[PBEsol] NaCuB2Te4 (space group I422, #97), pressure: 8 GPa: ΔV/V0 = -12.63 %
[SevenNet-0 (machine-learned potential)] β-quartz SiO2, +2.4% biaxial strain in (0001), no Poisson relaxation: strain energy per atom = 13.73 meV/atom, avg. in-plane stress (+ = tension) = 6.346 GPa
[PBE] PbTi2SnO6 (space group P4/mmm, #123): E_form = -2.25 eV atom⁻¹
[MACE-MPA-0 (machine-learned potential)] BiSb3Se2Te4 (space group Imm2, #44): volume = 30.9 A^3/atom
[PBE] rock-salt InN (space group Fm-3m, #225): crystal density = 8.198 g/cc, average distance from each atom to its closest neighbor = 2.354 Å, lattice parameter a = 4.708 Å, d_min(In–any atom) = 2.354 Å [experiment: InN (wurtzite, P63mc): density 6.78 g/cm³]
[PBE] CoPd4C (space group P21/c, #14): theoretical Eg sampled on the k-grid (possibly larger than the full-zone gap, set to 0 when less than 0.1 eV) = 0.00 eV
[HSE06@PBE] monoclinic HfO2 (space group P21/c, #14), uniaxially strained by +2% along [010]: theoretical minimum direct band gap = 5.922 eV [experiment: unstrained HfO2 (monoclinic, P21/c): smallest direct gap 5.61 eV (powder, 300 K, diffuse reflectance)]
[PBE] MgCd3Zn4O8 (space group P3m1, #156): lattice parameter a = 3.397 Å, unit-cell parameter c = 22.43 Å, crystal density = 5.562 g/cc, average distance from each atom to its closest neighbor = 2.030 Å, shortest bond length from Zn to its first coordination sphere = 1.974 Å, maximum distance from Zn to its first-shell neighbors = 2.056 Å
[PBEsol] Mn2ZnAl (space group P4/mmm, #123), uniaxially strained by -0.8% along [001]: DOS near EF (about ±0.2 eV) = 0.686 states/eV per atom, average Fermi velocity = 3.671 10⁵ m/s, DOS spin polarization near EF = -47.59 %, maximum local spin moment = 2.445 μ_B, strain energy per atom = 0.403 meV/atom, stress along the uniaxial loading direction (positive for tension) = -0.709 GPa
[LDA] WRh (space group Pm-3m): DOS near EF (about ±0.2 eV) = 1.728 states/eV per atom, average Fermi velocity = 3.936 10⁵ m/s
[PET-OMat-S (machine-learned potential)] Ga3Al3AsP5 (space group P1, #1), applied [100]–[001] shear of +1.5%: strain energy per atom = 0.875 meV/atom, shear stress σs = 0.878 GPa
[PBE] SiGe (space group P3m1), at 1 GPa: ΔV/V0 = -1.289 %